Simulation summary

According to PBE, Al3 Cu4 Ta6 (C2/m, No. 12) has a net moment of 0.0 μB per atom.
According to r2SCANh, Mg2 N2 Zn1 (P-3m1, No. 164) has a net moment of 0.0 μB per atom.
At the PBE level, Ge1 Hf3 O7 (R3m, No. 160) shows a net moment of 0.0 μB per atom.
At the r2SCAN level, Ce3 Co2 Ge7 (Cmmm, No. 65) shows a net moment of 0.1 μB per atom.
At the PBE level, B2 Ba1 F2 O3 (P321, No. 150) shows a net moment of 0.0 μB per atom.
According to r2SCAN+U, delafossite CuFeO2 (R-3m) has a net moment of 0.0 μB per atom. Measurements on CuFeO2 (R-3m) find a saturation moment per atom of 1.25 μB (delafossite, rhombohedral, powder, in a saturating field, 8 K, pulsed-field magnetization).
According to r2SCAN+rVV10, Ag1 Al1 Hg2 S4 (I-4, No. 82) has a net moment of 0.0 μB per atom.
At the r2SCAN+D4 level, Ag2 S1 (R-3m, No. 166) shows a net moment of 0.0 μB per atom.
At the HSE06 level, Na2 O6 Sb1 Ta1 (R-3, No. 148) shows a net moment of 0.0 μB per atom.
According to r2SCAN, Cu4 Sb1 Te3 (Pmm2, No. 25) has a net moment of 0.0 μB per atom.
At the r2SCAN level, In1 Na1 Se4 Zn2 (I-42m, No. 121) shows a net moment of 0.0 μB per atom.
At the r2SCAN level, Cu1 Ge1 Sc1 (P-6m2, No. 187) shows a net moment of 0.0 μB per atom.
According to r2SCAN, B1 O4 Sc1 V1 (Pnma, No. 62) has a net moment of 0.0 μB per atom.
At the r2SCAN level, Li1 Mn1 S3 V1 (R3c, No. 161) shows a net moment of 0.0 μB per atom.
According to HSE06, RbBiF6 (P312) has a net moment of 0.0 μB per atom.
At the r2SCAN level, Pt1 Ra1 (P6_3/mmc, No. 194) shows a net moment of 0.0 μB per atom.